With HSEsol, we obtain for a neutral tellurium antisite on the tungsten site (Te_{W}) (site 1 of 2) in W2TiMoTe8 [Pmm2] (24-atom simulation cell) a DOS near EF (about ±0.4 eV) of 0.373 states/eV per atom. With DFT-PBEsol, we obtain for Co2Zr3Ge4 [C2/m] a DOS near EF (about ±0.4 eV) of 0.621 states/eV per atom. Calculations on rhombohedral LaFeO3 [R-3c] with SCAN yield a DOS near EF (about ±0.4 eV) of 0.220 states/eV per atom, an electron spin polarization in an energy window around EF of -30.43 % and a max. atomic spin moment ms of 4.109 Bohr magnetons. Experiment gives LaFeO3 (Pnma) an ordered moment of 3.77 μB (powder, for Fe, time-of-flight neutron diffraction). With r2SCAN+SOC, we obtain for a neutral Pt-on-V antisite (site 2 of 5) in V12Pt3As [Pmmm] (32-atom cell) a DOS near EF (about ±0.4 eV) of 0.969 states/eV per atom.